DFT results

S4TaTl3 (I-43m) by DFT (r2SCAN) -> density 6.59 g/cm³, energy above the convex hull of competing phases -56 meV atom⁻¹, cohesion energy 4.05 eV atom⁻¹
Ba2GaIrO2 (P4/nmm) by DFT (r2SCAN) -> shear modulus μ 34 GPa, Young's modulus E 90 GPa
Be11Se12Sr (P-31m) by hybrid DFT (HSE06) -> computed bandgap energy 0.9 eV
MnNiO6Si2 (P2_1/c), neutral O vacancy defect (VO), O-rich limit by r²SCAN+U -> formation enthalpy 5.8 eV
Mo6Se7 (P1) by DFT (r2SCAN) -> enthalpy of formation -0.4 eV atom⁻¹
MoO(PO4) (P4/n) by hybrid DFT (HSE06) -> computed direct band gap 2.92 eV
AlLaO5Sr2 (Pbcm) by an estimate of Ce³⁺'s light (PBEsol ΔSCF and a learned potential's force constants, scaled to measurement) -> estimated Ce³⁺ 5d–4f photoluminescence (PL) energy 2.60 eV
Mn15N16Ru (Im-3m) by DFT (r2SCAN) -> volume 9 Å³ per atom
V2O5 (P1), no spin by r²SCAN+U -> enthalpy of formation -2.2 eV atom⁻¹; vs measured: V2O5 (Pmmn): formation enthalpy = -1562 kJ/mol, or -2.313 eV/atom (298 K)
K4Mg25 (I-43m) by DFT (r2SCAN) -> total magnetic moment per atom 0.0 μB/atom
B8Hg4Sc2Zr3 (P-3m1) by DFT (r2SCAN) -> area-weighted mean surface energy from the Wulff construction 0.81 J m⁻², surface area fraction of the dominant form on the equilibrium crystal shape 72 %, flatness of the Wulff polyhedron 5.28, elongation of the equilibrium crystal habit 1
Co3Ga4Mg9O9 (P4/mmm) by DFT (r2SCAN) -> shear modulus μ 106 GPa, Young's modulus E 260 GPa
La23Pt7Cd4 (P63mc) by DFT (r2SCAN) (remark: the magnetic order is undecided) -> maximum local magnetic moment 0.09 μB, magnetic polarization J 0.00 T, Fermi-level spin polarization magnitude 2 %, lowest energy among non-FM spin configurations, referenced to FM 2 meV per magnetic atom
Ba3NiP2 (Pnma) by r²SCAN+rVV10 -> shear modulus μ 19 GPa, Young's modulus E 50 GPa
CdO6Sb2 (Pnma) by hybrid DFT (HSE06) -> computed bandgap energy 3.1 eV; vs measured: CdO6Sb2 (P-31m): band gap = 3.48 eV (powder, diffuse reflectance)
AlPt2Zn (P4/mmm) by DFT (r2SCAN) -> bulk modulus B 205 GPa
Al2As2CuGaS2 (P-4m2) by DFT (r2SCAN) -> computed bandgap energy 1.3 eV
Ag3Se2TaTe2 (F-43m) by hybrid DFT (HSE06) -> computed direct band gap 2.30 eV, bandgap calculated with spin–orbit coupling (SOC) 2.00 eV
TaTcC2 (Imm2), dilute O solute by DFT (r2SCAN) -> ΔH_sol(O on C site) -2.70 eV, ΔH_sol(O on C site) at saturation 1.07 eV, misfit volume of substitutional oxygen on the carbon sublattice -0.4 Å³
SeO3 (R-3c) by r²SCAN+rVV10 -> shear modulus μ 150 GPa, Young's modulus E 337 GPa
AsC3Nb2Zr2 (P6_3/mmc) by DFT (r2SCAN) -> surface formation energy of the most favourable termination of the easiest face at the C-rich extreme 1.69 J m⁻², work function of the most stable termination of the lowest-energy surface in the C-rich limit 3.76 eV
Al2CuPd (Fm-3m) by DFT (r2SCAN) -> density 6.84 g/cm³, energy above the convex hull of competing phases 23 meV atom⁻¹, cohesion energy 4.36 eV atom⁻¹, electronic DOS g(EF) 0.20 per eV per atom
CuLi2O4P (Cmcm) by hybrid DFT (HSE06) -> computed direct band gap 4.27 eV, density 3.40 g/cm³, energy above the convex hull of competing phases 35 meV atom⁻¹
GaPtSi (R-3m), (0001) face by DFT (r2SCAN) -> surface formation energy 1.0 J m⁻²
Ge3O16Ta4 (I-43m) by hybrid DFT (HSE06) -> computed bandgap energy 6.0 eV
Ir2SbSn2 (P6_3/mmc), (20-21) face by DFT (r2SCAN) -> WF 4.7 eV
Ca2N2Sr (C2/m), compare: mixture by DFT (LDA) -> LDA equilibrium volume 17.64 Å³ per atom, E_form calculated within the LDA -0.968 eV atom⁻¹
N2SrZr (P4/nmm), (001) face by DFT (r2SCAN) -> surface formation energy 0.9 J m⁻²
lithium tellurate (Pbcn), (110) face by r²SCAN+rVV10 -> IE (semilocal DFT) 7.38 eV, electron affinity (semilocal DFT) 4.31 eV
K2O7Sn3 (Pnma), (001) face by DFT (r2SCAN) -> surface formation energy 0.7 J m⁻²
Al2O4V (P4_122) by r²SCAN+U -> computed bandgap energy 2.4 eV
lutetium sesquisulfide (Ia-3) by DFT (r2SCAN) -> volume 24 Å³ per atom